Simulation summary

Task: estimate the EAM (force field) result for MoPt3Cu2 in No. 123 ((001) biaxial strain, ε = -0.5%).
Answer: mean atomic volume 14 Å3/atom

Task: estimate the HSEsol result for Fr3HF2 in No. 164.
Answer: mean atomic volume 29 Å3/atom

Task: estimate the DFT (r2SCAN) result for NbCrMo4 in No. 65.
Answer: mean atomic volume 15 Å3/atom

Q: What does DFT (PBEsol) give for Ba2MgSeO6 in No. 225 ((001) biaxial strain, ε = -1.2%)?
A: The mean atomic volume is 12 Å3/atom.

Q: What does rSCAN give for Sr2CN2H2 in No. 164?
A: The mean atomic volume is 17 Å3/atom.

Q: What does DFT (PBEsol) give for PdAuAg2Ga6 in No. 3?
A: The mean atomic volume is 18 Å3/atom.

Task: estimate the r²SCAN+rVV10 result for Ti6CoCu in No. 139.
Answer: mean atomic volume 15 Å3/atom

Task: estimate the DFT (PBEsol) result for MgZnC in P4222.
Answer: mean atomic volume 12 Å3/atom

Task: estimate the hybrid DFT (HSE06) result for Ga3Se3S in No. 166.
Answer: mean atomic volume 22 Å3/atom

Task: estimate the MS2 result for SrAlGeH in P3m1 (-1% biaxial strain in the (10-10) plane).
Answer: mean atomic volume 19 Å3/atom

Q: What does MACE-MPA-0 (machine-learned potential) give for TiAu2 in No. 139?
A: The mean atomic volume is 17 Å3/atom.
As measured, TiAu2 (I4/mmm) has a volume of 16.74 Å³/atom (diffraction).

Q: What does DFT (PBEsol) give for ordered PbNb0.5Ta0.5O3 in No. 123 (under an applied pressure of 12 GPa)?
A: The mean atomic volume is 12 Å3/atom.

Q: What does DFT (PBEsol) give for Au2CuSnTe4 in No. 121?
A: The mean atomic volume is 30 Å3/atom.

Task: estimate the r²SCAN+rVV10 result for ordered Zr4FeIn0.5Ga2.5 in No. 139.
Answer: mean atomic volume 18 Å3/atom

Q: What does DFT (r2SCAN) give for Pb3Ti2SnO9 in No. 8 (ε_[001] = -4.5%, uniaxial)?
A: The mean atomic volume is 13 Å3/atom.

Task: estimate the DFT (r2SCAN) result for Hf2CoCu3Al2 in P3m1 (-0.8% uniaxial strain along [11-20]).
Answer: mean atomic volume 15 Å3/atom

Task: estimate the DFT (PBEsol) result for Y4Si5Ge in C2/m (-1% uniaxial strain along [001]).
Answer: mean atomic volume 19 Å3/atom

Q: What does PET-OMat-S (machine-learned potential) give for Mn3FeCo4 in No. 47?
A: The mean atomic volume is 12 Å3/atom.

Task: estimate the PET-OMat-S (machine-learned potential) result for Ti2MnFe in No. 221.
Answer: mean atomic volume 13 Å3/atom

Q: What does DFT (PBEsol) give for CoIr3 in No. 221 ((001) biaxial strain, ε = -1.2%)?
A: The mean atomic volume is 13 Å3/atom.

Task: estimate the DFT (PBEsol) result for Ti4Mn3Pd in No. 123.
Answer: mean atomic volume 13 Å3/atom

Task: estimate the DFT (PBEsol) result for RhAgNiAl5 in No. 156 (under an applied pressure of 2 GPa).
Answer: mean atomic volume 15 Å3/atom

Q: What does DFT (r2SCAN) give for ordered Hf0.5Zr0.5Mo3N4 in No. 69?
A: The mean atomic volume is 11 Å3/atom.

Q: What does DFT (PBEsol) give for WP in No. 109?
A: The mean atomic volume is 14 Å3/atom.
In experiments on WP (Pnma), the volume is 14.39 Å³/atom (diffraction).